Calculated properties

At the HSE06 level, HfFeH3 (Cmcm, orthorhombic) shows a calculated direct band gap of 1.31 eV and a calculated E_gap with SO coupling of 0.91 eV. According to r2SCAN, Fe5Co2 (I4/mmm, tetragonal) has an imaginary part of the dielectric constant due to interband transitions at 0.5 eV of 32, an imaginary part of the dielectric constant due to interband transitions at 0.75 eV of 25, an imaginary part of the dielectric constant due to interband transitions at 1 eV of 24, an imaginary part of the dielectric constant due to interband transitions at 1.25 eV of 21, an imaginary part of the dielectric constant due to interband transitions at 1.5 eV of 21 and an imaginary part of the dielectric constant due to interband transitions at 2 eV of 19. As measured, MnP (Pnma) has a density of 5.776 g/cm³ (X-ray) and a bulk modulus of 116 GPa (MnP-type orthorhombic, high-pressure diffraction). At the r2SCAN level, orthorhombic manganese monophosphide shows a G of 116 GPa, a tensile modulus of 254 GPa, a transverse contraction ratio of 0.10, a mass density of 5.78 g/cm³, an inverse volume compressibility of 104 GPa and a Ranganathan–Ostoja-Starzewski anisotropy index of 0.23. According to r2SCAN, V8Ga (Fmmm, orthorhombic) has a calculated E_gap of 0.00 eV. According to r2SCAN, TiCu6Al6 (Immm, orthorhombic) has a volume dependence of the magnetic moment, ∂ln m/∂ln V of 1.88 and an inverse volume compressibility of 135 GPa. At the r2SCAN level, SrNiZnGe2 (I-4m2, tetragonal) shows an imaginary part of the dielectric constant due to interband transitions at 3 eV of 11 and an imaginary part of the dielectric constant due to interband transitions at 5 eV of 8.7. At the r²SCAN+rVV10 shifted to the HSE06 gap level, KAg2Cl3 (Cmcm, orthorhombic) shows a lowest photon energy with direct absorption coefficient α_dir ≥ 1 μm⁻¹ of 3.72 eV, a calculated E_onset − Eg of 0.40 eV, a lowest photon energy with direct absorption coefficient α_dir ≥ 10 μm⁻¹ of 5.11 eV, a direct optical absorption coefficient α at λ = 589 nm of 0.00 per μm and a photovoltaic efficiency limit of a 0.5 μm film from direct optical transitions of 0.5 %. At the r²SCAN+U level, Ra3MnO5 (I4/mcm) shows a m*_DOS (electrons) of 31 m0, an effective density of states in the conduction band at room temperature of 4.4e+21 per cm³, an E(next same-spin CB) − E(lowest CB) of 0.00 eV, an effective mass (holes) of 2.5 m0, a DOS effective mass m*_DOS (holes) of 2.9 m0 and an effective density of states in the valence band at room temperature of 1.3e+20 per cm³. According to r²SCAN+rVV10, C9H13N5O6 (P-1, triclinic) has a mean Bader charge on carbon atoms of 0.54 e, a mean Bader charge on hydrogen atoms of 0.30 e, a mean Bader charge on oxygen atoms of -0.89 e and a mean Bader charge on nitrogen atoms of -0.69 e. According to r²SCAN+rVV10 shifted to the HSE06 gap, KTbSiS4 (P21, monoclinic) has a refractive index (589 nm, nearly ⊥ ab plane) of 2.19, a RI at 589 nm (along b) of 2.23 and a refractive index at 589 nm in a direction 5° from the a axis of 2.29. At the r2SCAN level, Ni4ZnGa3 (P4/mmm, tetragonal) shows a Ga 4p electron count per atom (filled states) of 2.6 and a DOS-weighted average of E − EF over occupied Ga 4p states of -4.62 eV. At the r2SCAN level, Nb2Mo2C3 (C2/m, monoclinic) shows an EFG Vzz (Nb) of 5.51 ×10²¹ V/m², a ηQ(Nb) of 0.37, a Nb quadrupolar coupling constant CQ (absolute value) of 42.6 MHz, a highest ν_NQR(Nb) of 7.02 MHz, an EFG Vzz (Mo) of -7.09 ×10²¹ V/m² and a ηQ(Mo) of 0.03. At the r²SCAN+rVV10 level, RbTmHgTe3 (Cmcm) shows an energy separation between the two highest valence bands of 0.11 eV. According to r²SCAN+U, FrNiVF6 (Imma) has a V/N of 15.7 Å3/atom. According to r2SCAN, NpRu2RhB2 (Cmmm, orthorhombic) has a magnetisation μ0M of 0.51 T and a DOS spin polarization at EF of 60 %. At the r2SCAN level, In2GaF5 (P4/mmm) shows an energy separation between the two highest valence bands of 0.56 eV. At the r2SCAN level, MgZr3N (Pmmm, orthorhombic) shows a G of 41.8 GPa, a tensile modulus of 110 GPa, a transverse contraction ratio of 0.32, a mass density of 5.42 g/cm³, an inverse volume compressibility of 101 GPa and a Ranganathan–Ostoja-Starzewski anisotropy index of 6.5. At the r2SCAN level, Y2GaAl2 (C2/m, monoclinic) shows a V/N of 22.3 Å3/atom. At the r²SCAN+rVV10 level, C16H14BrCuN2O (P-1, triclinic) shows an O quadrupolar coupling constant CQ (absolute value) of 7.91 MHz, a highest ν_NQR(O) of 2.33 MHz, an EFG Vzz (Br) of 23.4 ×10²¹ V/m², a ηQ(Br) of 0.55, a Br quadrupolar coupling constant CQ (absolute value) of 175 MHz and a highest ν_NQR(Br) of 91.8 MHz. According to r2SCAN, Pd7Ge2Bi (I4/mmm, tetragonal) has a Bi quadrupolar coupling constant CQ (absolute value) of 40.4 MHz and a highest ν_NQR(Bi) of 6.73 MHz. At the r2SCAN level, recoil-free γ-ray resonance absorption by ruthenium-99 in FeRu6Ga5 (Cmmm, orthorhombic) shows a ⟨δ⟩ relative to Ru metal of -0.52 mm/s. According to r2SCAN, BaLaAu4 (I-4m2) has an Au 5d electron count per atom (filled states) of 9.7 and a DOS-weighted average of E − EF over occupied Au 5d states of -4.59 eV. According to r2SCAN, recoil-free γ-ray resonance absorption by iridium-193 in Sc5IrAl4 (P4/mmm, tetragonal) has a δIS (Ir, rel. to Ir metal) of 1.42 mm/s. According to r2SCAN, ZnF3 (R-3c, rhombohedral) has a D(EF) of 0.27 per eV per atom. At the r2SCAN level, Ge13Si18P (Pm) shows a D(EF) of 0.092 per eV per atom. According to r2SCAN, AgZnSn (C2/m, monoclinic) has a spectral reflectance R(λ) at 450 nm of 73 %, a spectral reflectance R(λ) at 550 nm of 73 %, a spectral reflectance R(λ) at 633 nm of 74 % and a spectral reflectance R(λ) at 650 nm of 74 %. According to r²SCAN+U+rVV10, NaW6CCl18 (P1, triclinic) has a G of 11.2 GPa, a tensile modulus of 27.6 GPa, a transverse contraction ratio of 0.24, a mass density of 4.71 g/cm³, an inverse volume compressibility of 17.2 GPa and a Ranganathan–Ostoja-Starzewski anisotropy index of 0.07. According to r2SCAN, Ta2OsB2 (P4/mnc) has a product of resistivity and electron mean free path along the least favourable axis of 19.0 ×10⁻¹⁶ Ω m². At the r2SCAN level, SrMn6Ge6 (Cmmm, orthorhombic) shows a volume dependence of the magnetic moment, ∂ln m/∂ln V of 1.06 and an inverse volume compressibility of 54.5 GPa. According to r2SCAN, LiSr2InGe2 (Pnma) has a formation energy of -0.65 eV atom⁻¹. At the r²SCAN+rVV10 level, C4H4CdN6S4 (C2/c) shows a bulk modulus B0 of 21 GPa. At the r2SCAN level, Hf2Cd (I4/mmm, tetragonal) shows a formation energy of -0.09 eV atom⁻¹.